First-principles data

Within r2SCAN, rhombohedral NaSrBr$_3$ in R-3 is found to have a volume of 34.1 Å³/atom. When SbAsO3 (P21/c) is measured, the volume is 16.22 Å³/atom (diffraction). Within r²SCAN+rVV10, stibioclaudetite (SbAsO$_3$) is found to have a volume of 15.9 Å³/atom. Experimentally, ZrMo2 (Fd-3m) has a volume of 18.36 Å³/atom (diffraction). C15 ZrMo2 in Fd-3m was studied in r2SCAN, where its volume equals 18.2 Å³/atom. tetragonal CoAl$_5$ in I4/mcm was studied in r2SCAN, where its volume equals 15.3 Å³/atom. In experiments on ZrPtGe (Pnma), the volume is 16.91 Å³/atom (295 K, diffraction). Within HSE06, cubic ZrPtGe in F-43m is found to have a volume of 19.4 Å³/atom. Within r2SCAN, tetragonal Hf$_3$Si$_2$ in P4/mbm is found to have a volume of 17.9 Å³/atom. In the lab, KSbP2S6 (P21) shows a volume of 24.63 Å³/atom (293 K, diffraction). monoclinic KSbP$_2$S$_6$ in P2$_1$ was studied in r2SCAN, where its volume equals 25.7 Å³/atom. Experimentally, CuGaO2 (R-3m) has a volume of 11.32 Å³/atom (diffraction). 3R-CuGaO$_2$ was studied in r2SCAN, where its volume equals 10.9 Å³/atom. rhombohedral ordered Hf$_{0.5}$Zr$_{2.5}$N$_2$ in R-3m was studied in r2SCAN, where its volume equals 14.4 Å³/atom. When C3O6N8 (P21212) is measured, the volume is 12.33 Å³/atom (130 K, diffraction). orthorhombic C$_3$O$_6$N$_8$ in P2$_1$2$_1$2 was studied in r²SCAN+D4, where its volume equals 12.2 Å³/atom. Within r²SCAN+rVV10, Ca6HfO8 in Fm-3m is found to have a volume of 14.3 Å³/atom. In the lab, Cu3Sn (Pmmn) shows a volume of 14.05 Å³/atom (diffraction). Within r2SCAN, ε-Cu$_3$Sn in Pmmn is found to have a volume of 14.0 Å³/atom. monoclinic Cu$_2$NiSiO$_5$ in C2/m was studied in r²SCAN+U, where its volume equals 11.3 Å³/atom. Within r²SCAN+rVV10, Zn3(AsO4)2·4H2O in P-1 is found to have a volume of 9.5 Å³/atom. Within r2SCAN, orthorhombic HfCoGe in Pnma (nonmagnetic calculation) is found to have a volume of 14.9 Å³/atom. tetragonal FeBi$_2$ in I4/mcm was studied in r2SCAN, where its volume equals 23.9 Å³/atom.